First-principles data

Crystal & Space group & System & Theory & Remark & Result & observed \\
\hline
tetragonal W$_2$RhCo & I4/mmm, #139 & - & r²SCAN & - & calculated bandgap 0.00 eV & - \\
Ca2Cu3Sn & R-3m & - & SevenNet-l3i5 (machine-learned potential) & - & bulk modulus K 62 GPa & - \\
tetragonal ZnLaSn & P4/nmm, #129 & at the lattice parameters of MgLaSn & r²SCAN-L & - & DOS within ~0.2 eV of E$_F$ 0.795 states/eV per atom & - \\
orthorhombic Sr$_2$CuO$_3$ & Immm, #71 & - & r²SCAN+rVV10 & - & mean atomic volume 14.3 Å^3/atom & volume 14.54 Å³/atom (diffraction) \\
tetragonal Ba$_2$MoZnN & P4/mmm, #123 & - & SevenNet-l3i5 (machine-learned potential) & - & ΔH$_f$ -0.02 eV atom⁻¹ & - \\
tetragonal LiCd$_2$AlSe$_4$ & I-4, #82 & - & r²SCAN+D4 & - & conduction-band effective mass 0.19 m_0 & - \\
rhombohedral SbAlPAs & R3m, #160 & - & r²SCAN & - & crystal density 3.918 g/cm^3; ⟨d$_{NN}$⟩ 2.495 angstrom; a 3.948 angstrom; c-axis length 47.97 angstrom; mean distance between the antimony site and the 4 closest atoms 2.831 angstrom & - \\
orthorhombic Mn$_3$FeRu$_2$Ni$_3$Ga$_3$ & Imm2, #44 & - & r²SCAN+rVV10 & - & calculated bandgap 0.00 eV & - \\
pyrochlore Lu$_2$Ti$_2$O$_7$ & - & uniaxial strain ε = +1% along [001] & r²SCAN & - & calculated bandgap 3.06 eV & - \\
orthorhombic La$_4$Au$_2$Zn$_3$Ag$_3$ & Fmm2, #42 & - & r²SCAN & doubtful: the cell and its end members may not have kept one structure & enthalpy of mixing ΔH$_{mix}$ from the Pmm2 end members La$_2$AuAg$_3$ and La$_2$AuZn$_3$ -13.02 meV atom⁻¹ & - \\
NbMoN & P4/nmm & +2% biaxial strain in the (001) plane & vdW-DF3-opt2 & - & calculated bandgap 0.00 eV & - \\
rhombohedral LaInTe$_2$ & R3m, #160 & uniaxial strain ε = +1% along [11-20] & mBEEF & - & calculated bandgap 1.16 eV & - \\
rhombohedral NiZrO$_3$ & R-3, #148 & (10-10) plane strained biaxially by +0.5% & HSE & - & mean atomic volume 11.4 Å^3/atom & - \\
rhombohedral Ti$_2$Se$_3$ & R-3c, #167 & - & PET-OMat-S (machine-learned potential) & - & mean atomic volume 20.8 Å^3/atom & - \\
In4GeO8 & C2/m & - & GGA-PBEsol & - & conduction-band effective mass 0.21 m_0 & - \\
monoclinic Ag$_2$CdSnSTe$_3$ & Cm, #8 & uniaxial strain ε = -3% along [010] & r²SCAN & - & mean atomic volume 31.0 Å^3/atom & - \\
cubic PdCuSc$_2$ & Fm-3m, #225 & at the lattice parameters of PdCuAl$_2$ & r²SCAN & - & DOS within ~0.2 eV of E$_F$ 0.595 states/eV per atom; mean magnitude of the group velocity on the Fermi surface 5.581 10⁵ m/s & - \\
Mg2Zn2STe3 & Pmm2 & +3% uniaxial strain along [100] & PET-MAD-S 1.6 (machine-learned potential) & - & E(ε) − E(0) 4.075 meV atom⁻¹; uniaxial stress (tension positive) 1.473 GPa & - \\
orthorhombic InGa$_2$Si & Pmmm, #47 & - & GGA-PBEsol & - & mean atomic volume 19.3 Å^3/atom & - \\
rhombohedral SrCaS$_2$ & R-3m, #166 & (10-10) plane strained biaxially by +3% & AM05 & - & E(ε) − E(0) 14.46 meV atom⁻¹; mean in-plane normal stress in the tension-positive convention 2.979 GPa & - \\
orthorhombic WCrO$_4$ & Immm, #71 & - & HSE & - & mean atomic volume 10.4 Å^3/atom & - \\
orthorhombic TiNbAl & Imm2, #44 & - & MACE-MPA-0 (machine-learned potential) & - & bulk modulus K 143 GPa & - \\
orthorhombic TiS$_3$ & Cmcm, #63 & (010) plane strained biaxially by -0.75% & GFN1-xTB (tight binding) & doubtful: it relaxed to a cell whose proportions differ from the given one's by over 8% & E(ε) − E(0) 0.992 meV atom⁻¹; mean in-plane normal stress in the tension-positive convention -1.323 GPa & - \\
tetragonal ZrMoN & P4/nmm, #129 & - & GGA-PBEsol & without LO-TO splitting & top zone-centre optical mode 566 cm^-1 & - \\
orthorhombic V$_2$Co$_3$Ni & Cmmm, #65 & at p = 2.5 GPa & WC & - & mean atomic volume 10.8 Å^3/atom & - \\
cubic CdZn$_3$Te$_4$ & P-43m, #215 & - & HSE & - & ΔH$_f$ -0.60 eV atom⁻¹ & - \\
tetragonal Rh$_2$PdAuNi$_4$Ge$_4$ & I4mm, #107 & (001) plane strained biaxially by +1.6% & GGA-PBEsol & - & mean atomic volume 13.5 Å^3/atom & - \\
hexagonal AuRhO$_2$ & P6$_3$/mmc, #194 & - & HSE12s & - & conduction-band effective mass 0.60 m_0 & - \\
monoclinic Mg$_3$Zn$_3$S$_2$Te$_3$Se & Cm, #8 & uniaxial strain ε = -2% along [010] & N12-SX & - & calculated minimum vertical band gap 2.469 eV & - \\
In4Al2PBi5 & P3m1 & - & PBE0 & doubtful & calculated bandgap 0.21 eV & - \\
orthorhombic BiNbO$_4$ & Pbcn, #60 & at the lattice parameters of BiVO$_4$ & HSE & - & calculated bandgap 3.51 eV & unstrained BiNbO4 (phase not stated): band gap 3.5 eV \\
orthorhombic RbKAuBi & Ama2, #40 & - & GGA-PBEsol & without LO-TO splitting & top zone-centre optical mode 152 cm^-1 & - \\